Calculated properties

Q: What does HSE06+D3 give for hexagonal dihafnium sulfide (P6$_{3}$/mmc, #194)?
A: The average volume per atom is 18.3 Å³/atom.

Task: estimate the DFT-r2SCAN result for monoclinic Rb$_{3}$TbS$_{3}$ (C2/m, #12).
Answer: average volume per atom 36.9 Å³/atom

Q: What does r²SCAN+rVV10 give for tetragonal RuOCl$_{3}$ (P4$_{2}$/mnm, #136)?
A: The average volume per atom is 20.2 Å³/atom.

Q: What does DFT-r2SCAN give for Ag2Se (I41/acd) (no spin)?
A: The average volume per atom is 21.0 Å³/atom.
In the lab, Ag2Se (P212121) shows a volume of 19.80 Å³/atom (diffraction).

Task: estimate the DFT-r2SCAN result for orthorhombic ScNi$_{2}$B$_{2}$ (Cmmm, #65).
Answer: average volume per atom 10.5 Å³/atom

Task: estimate the DFT-r2SCAN result for monoclinic U$_{3}$AsP$_{3}$ (Cc, #9).
Answer: average volume per atom 21.0 Å³/atom

Q: What does r²SCAN+U+rVV10 give for SrCoCl4 (I41/a)?
A: The average volume per atom is 25.0 Å³/atom.

Task: estimate the DFT-r2SCAN result for CsFe2As2 (I4/mmm).
Answer: average volume per atom 24.3 Å³/atom

Task: estimate the r²SCAN+rVV10 result for rhombohedral TlSmTe$_{2}$ (R-3m, #166).
Answer: average volume per atom 35.1 Å³/atom

Q: What does DFT-r2SCAN give for Sc2CS (P63/mmc)?
A: The average volume per atom is 15.3 Å³/atom.

Task: estimate the DFT-r2SCAN result for Y4PdGa12 (Im-3m).
Answer: average volume per atom 18.6 Å³/atom

Q: What does DFT-PBEsol give for tetragonal Ti$_{6}$Sb$_{2}$H (P-4m2, #115)?
A: The average volume per atom is 15.5 Å³/atom.

Task: estimate the DFT-PBE result for cubic HgF$_{3}$ (Pm-3m, #221).
Answer: average volume per atom 20.0 Å³/atom

Task: estimate the DFT-r2SCAN result for tetragonal NaBa$_{4}$CuO$_{4}$(CO$_{3}$)$_{2}$ (I-42m, #121).
Answer: average volume per atom 14.5 Å³/atom

Q: What does DFT-r2SCAN give for silver(I) orthoborate-II (R-3c, #167)?
A: The average volume per atom is 14.4 Å³/atom.
When Ag3BO3 (R32) is measured, the volume is 13.59 Å³/atom (diffraction).

Task: estimate the DFT-r2SCAN result for KTi4C3O2 (R-3m).
Answer: average volume per atom 11.0 Å³/atom

Task: estimate the r²SCAN+U result for Cs2VCl5 (P4/mmm).
Answer: average volume per atom 33.9 Å³/atom

Task: estimate the DFT-PBE result for eta-Ta$_{2}$N$_{3}$.
Answer: average volume per atom 10.1 Å³/atom

Q: What does r²SCAN+U give for monoclinic TlCrCl$_{3}$ (C2/c, #15)?
A: The average volume per atom is 26.3 Å³/atom.

Q: What does DFT-r2SCAN give for cubic LiNiCuGe (F-43m, #216)?
A: The average volume per atom is 11.7 Å³/atom.

Q: What does DFT-PBE give for rhombohedral CuCo$_{3}$O$_{6}$ (R3, #146)?
A: The average volume per atom is 9.0 Å³/atom.

Q: What does DFT-HSE06 give for perite PbBiO$_{2}$Cl?
A: The average volume per atom is 19.9 Å³/atom.
Experiment gives it a volume of 19.49 Å³/atom (diffraction).

Q: What does DFT-PBE give for trigonal Li$_{3}$Cr$_{5}$Te$_{8}$ (P-3m1, #164)?
A: The average volume per atom is 23.2 Å³/atom.

Q: What does DFT-HSE06 give for Lu2NiCoO6 (P21/c)?
A: The average volume per atom is 10.3 Å³/atom.

Q: What does DFT-r2SCAN give for monoclinic HfTi$_{2}$C$_{2}$ (C2/m, #12)?
A: The average volume per atom is 13.1 Å³/atom.

Task: estimate the DFT-PBE result for cubic PN$_{2}$ (Pa-3, #205).
Answer: average volume per atom 9.0 Å³/atom

Q: What does DFT-r2SCAN give for rhombohedral Hf$_{3}$Hg (R3m, #160)?
A: The average volume per atom is 22.0 Å³/atom.

Q: What does r²SCAN+D4 give for SCl5F (P-43m)?
A: The average volume per atom is 28.8 Å³/atom.

Task: estimate the DFT-r2SCAN result for tetragonal LaPtBH (P4/nmm, #129).
Answer: average volume per atom 15.3 Å³/atom

Task: estimate the DFT-r2SCAN result for orthorhombic Ba$_{2}$Rh$_{2}$Ir$_{2}$B (Imm2, #44).
Answer: average volume per atom 20.2 Å³/atom

Q: What does DFT-r2SCAN give for cubic Mn$_{4}$Pt$_{9}$Au$_{3}$ (Pm-3m, #221)?
A: The average volume per atom is 15.4 Å³/atom.

Task: estimate the DFT-r2SCAN result for Sr3SiO5 (P4/ncc).
Answer: average volume per atom 14.5 Å³/atom
As measured, Sr3SiO5 (P4/ncc) has a volume of 14.32 Å³/atom (diffraction).